Rb2TiI6 [P-3m1] was studied in r2SCAN+rVV10, where its volume per atom equals 40 A^3/atom. In the lab, Ag2BaS2 (P-3m1) shows a volume of 23.97 Å³/atom (diffraction). Ag2BaS2 [P-3m1] was studied in r2SCAN+rVV10, where its volume per atom equals 24 A^3/atom. When CsMnF4 (P4/nmm) is measured, the volume is 16.66 Å³/atom (diffraction). CsMnF4 [R-3] was studied in PBE, where its volume per atom equals 21 A^3/atom. MgMoO3(SeO3) [P21] was studied in r2SCAN+U, where its volume per atom equals 14 A^3/atom.